Computed values

RbK2Mn2O4 in Cmcm
functional: r²SCAN
net magnetic moment: 0.78 μB/atom

Li₂TaNbO₆ in No. 146
functional: PW91
volume: 10.9 Å³/atom

GeSi5N8 in I-4, +0.75% biaxial strain in the (100) plane
functional: PET-MAD-S 1.6 (machine-learned potential)
energy relative to the unstrained cell: 1.217 meV/atom
mean in-plane stress, positive in tension: 2.680 GPa

SrAu₅ in No. 191
functional: PBE
remark: doubtful: it includes the strain energy of another functional's geometry
formation energy: -0.44 eV/atom

Zn₂AsI in No. 187
functional: r2SCAN+SOC
density of states at the Fermi level: 0.174 states/eV per atom
mean Fermi velocity: 5.727 10⁵ m/s

Fe₄N in No. 221
functional: LDA
net magnetic moment: 1.26 μB/atom
measured: saturation moment per atom = 1.8 μB (γ', 0 K)

GeSi9C4 in Cm
functional: PET-MAD-S 1.6 (machine-learned potential)
volume: 14.0 Å³/atom

ZrBeSi in No. 194, (10-10) in-plane biaxial strain of -0.75%
functional: revTPSS
volume: 14.2 Å³/atom

CuZnAs in No. 216, under biaxial strain of +2% in the (001) plane, other dimensions fixed
functional: PBEsol
mean distance to the nearest neighbour: 2.551 Å
shortest distance from As to its first shell of neighbours: 2.551 Å
longest distance from As to its first shell of neighbours: 2.551 Å

Ca2TiSnO6 in P4/mmm
functional: PBE
volume: 12.6 Å³/atom

Sn5Ge3Si4 in P3m1
functional: PET-OMat-S (machine-learned potential)
shear modulus (Hill average): 30.75 GPa
Young's modulus (Hill average): 76.57 GPa
elastic constant C11: 91.02 GPa
elastic constant C12: 29.23 GPa
elastic constant C13: 24.88 GPa
elastic constant C33: 111.6 GPa

K₄ZnCSe in No. 160, under biaxial strain of -3% in the (0001) plane, other dimensions fixed
functional: r²SCAN
computed band gap: 0.23 eV

LiOH in No. 160, -3% [0001] uniaxial strain
functional: PBE
volume: 7.7 Å³/atom
measured: unstrained LiOH (P4/nmm): volume = 9.08 Å³/atom (diffraction)

AlSbP₂I₂ in No. 10
functional: PET-MAD-S 1.6 (machine-learned potential)
remark: doubtful: it relaxed to a cell whose proportions differ from the given one's by over 8%
shear modulus (Hill average): 14.61 GPa
Young's modulus (Hill average): 37.45 GPa

TlSrHg₂ in No. 225, constrained to the NaSrHg₂ lattice
functional: WC
computed band gap: 0.00 eV

Pb₂SSe in No. 166
functional: LDA (VWN)
remark: doubtful: it includes the strain energy of another functional's geometry
energy relative to the Amm2 structure: -45.74 meV/atom